Calculated properties

1. Ni2BeSi [P4/mmm]: r2SCAN total magnetic moment per atom 0.0 Bohr magnetons per atom
2. LiGeBr3 [R-3]: DD-r2SCANH with spin-orbit coupling difference between the lowest direct and fundamental band gaps (E_dir − E_g) in DD-r2SCANH 0.00 eV
3. TlNbOBr4 [C2]: r2SCAN+rVV10 volume per atom 27 Å³/atom
4. Zn2(TeO3)Cl2 [P21/m]: HSE06 calculated min. direct gap 4.14 eV, calculated fundamental gap including spin–orbit effects 4.11 eV
5. delafossite CuInO2 [R-3m]: r2SCAN, harmonic softest optical mode frequency at the Γ point (r2SCAN, negative for an unstable mode) 128 1/cm, maximum Γ-point phonon frequency ω_max (r²SCAN, no non-analytic term correction) 671 1/cm, minimum r2SCAN phonon frequency at cell-doubling zone-boundary points (negative if imaginary) 38 1/cm, most negative vibrational frequency with the r2SCAN meta-GGA (0 if all frequencies are real) 0 1/cm, max. phonon freq. (r2SCAN) 723 1/cm, average phonon frequency (r2SCAN) 312 1/cm; vs experiment: highest zone-centre phonon = 678 cm⁻¹ (3-layer polytype, powder, Raman)
6. Li3Al2Nb3O12 [R-3]: r2SCAN volume per atom 10 Å³/atom
7. Ba4Pb3O10 [Cmce]: r2SCAN density 7.83 g/cm^3, ΔE vs. competing phases 0 meV atom⁻¹, cohesive energy 4.69 eV atom⁻¹
8. NaCuS [P-6m2]: r2SCAN+rVV10 density 3.72 g/cm^3, ΔE vs. competing phases 32 meV atom⁻¹, cohesive energy 3.55 eV atom⁻¹